First-principles data

palladium nickel silicide (PdNiSi4) (R-3m) was studied in MACE-MPA-0 (machine-learned potential) (remark: without LO-TO splitting), where its maximum zone-center phonon frequency (no LO-TO splitting) equals 320 cm^-1.

GaAlO3 (R3c) was studied in DFT-HSE06, where its calculated band gap equals 5.5 eV. In experiments on GaAlO3 (alloy, R-3c), the band gap is 6.45 eV (film, XPS energy-loss onset).